Compound & Space group & Case & Method & Remark & Result & experiment \\
\hline
YSc2InN4 & I-4m2 & -1% uniaxial strain along [001] & PBEsol & - & a-axis length 4.640 Å; lattice parameter c 9.148 Å; ρ_calc 5.895 g/cm³; nearest-neighbor distance averaged over all atoms 2.228 Å; shortest In–neighbor distance in the first coordination shell 2.321 Å; largest In–ligand distance in the first coordination shell 2.390 Å & - \\
ZnHgSSe & P3m1 & at 1 GPa & PET-OMAD-S (machine-learned potential) & - & atomic volume 23.4 A^3/atom & - \\
La2O2Se & P-3m1 & -1% uniaxial strain along [0001] & PBEsol & - & average lateral strain 0.297 % & - \\
Ag & Im-3m & - & PBE+D3 & - & DOS near EF (about ±0.2 eV) 0.282 states/eV per atom; Fermi-surface average of vF 13.74 10⁵ m/s & - \\
HfPtS2Se2 & P2/m & - & PBE+D3(BJ) & without LO-TO splitting & ω_max(Γ) 318 1/cm & - \\
Ba2As2O5 & P21/c & - & SevenNet-l3i5 (machine-learned potential) & without LO-TO splitting & ω_max(Γ) 731 1/cm & - \\
LaOBiS2 & - & sheet, -0.8% biaxial strain in its plane & HSE06@PBE & - & ionization energy 5.47 eV & - \\
Sb2RuFeO6 & C2/m & at 5 GPa & PET-OMat-S (machine-learned potential) & - & atomic volume 12.5 A^3/atom & - \\
HfNiGe & F-43m & +1% biaxial strain in the (001) plane & GW (G₀W₀@PBE) & - & calculated energy band gap 1.08 eV & - \\
BaSrFeBiO6 & F-43m & +1% uniaxial strain along [110] & PBEsol & not the ground state & largest on-site spin moment 2.274 μB; strain energy per atom -0.555 meV atom⁻¹; uniaxial normal stress (compression negative) 0.035 GPa & - \\
Hf2ZrSe6 & P-31m & at 1.5 GPa & r²SCAN+rVV10 & - & lowest optical phonon frequency at Γ (imaginary shown as negative) 59.94 1/cm & - \\
ZnSiO3 & C2/m & +3% uniaxial strain along [010] & PBE & - & a-axis length 12.12 Å; lattice constant b 2.937 Å; lattice parameter c 5.834 Å; ρ_calc 4.706 g/cm³; nearest-neighbor distance averaged over all atoms 1.772 Å; shortest Si–neighbor distance in the first coordination shell 1.663 Å & unstrained ZnSiO3 (ilmenite, R-3): density 5.253 g/cm³ (X-ray density, powder X-ray diffraction) \\
InSbNi2O6 & R3 & -1% biaxial strain in the (0001) plane & PW91+U & - & largest on-site spin moment 1.714 μB & unstrained InSbNi2O6 (trigonal corundum-related Ni3TeO6 type, R3): ordered moment 1.89 μB (for Ni, 1.7 K, neutron powder diffraction) \\
AuHgH3 & Pm-3m & - & PBEsol & - & ρ_calc 11.89 g/cm³; nearest-neighbor distance averaged over all atoms 2.071 Å; a-axis length 3.825 Å; average Au-site bond length (12 nearest neighbors) 2.704 Å & - \\
CuZnO2 & P-4m2 & - & PBEsol & - & DOS near EF (about ±0.2 eV) 0.593 states/eV per atom & - \\
In & P6/mmm & - & r2SCAN & - & atomic volume 27.2 A^3/atom & In (I4/mmm): volume 25.49 Å³/atom (diffraction) \\
GeBi2Sb2Se7 & P3m1 & - & HSE06@PBE & doubtful: the step to a band edge, which was taken from another method's bands, may not hold here & calculated energy band gap 0.29 eV & - \\
ScBi2FeO6 & R3 & +1.2% uniaxial strain along [0001] & PBEsol & doubtful & reciprocal of the direction-averaged inverse hole effective mass 3.042 m0 & - \\
Co4Al3Fe & P4/mmm & P4/mmm order with 50% unlike pairs & PBE & - & ρ_calc 6.686 g/cm³; nearest-neighbor distance averaged over all atoms 2.462 Å & - \\
In2TeS & Ama2 & - & WC & - & atomic volume 28.2 A^3/atom & - \\
SnAsBr & P3m1 & - & LDA & doubtful: the cell is unstable against strain in DFT & single-crystal elastic constant C11 64.87 GPa; single-crystal elastic constant C12 44.21 GPa; single-crystal elastic constant C13 24.24 GPa; single-crystal elastic constant C33 35.48 GPa; single-crystal elastic constant C44 -14.02 GPa & - \\
Hf3Ni2Si3 & Cmcm & +3.6% biaxial strain in the (100) plane & PET-MAD-S 1.6 (machine-learned potential) & - & atomic volume 15.6 A^3/atom & unstrained Hf3Ni2Si3 (Cmcm): volume 15.35 Å³/atom (diffraction) \\
TlF & Pm-3m & - & vdW-DF-cx & - & calculated energy band gap 1.36 eV & - \\
Fe2PtNi & I4/mmm & - & MACE-MPA-0 (machine-learned potential) & - & heat of formation -0.16 eV/atom & - \\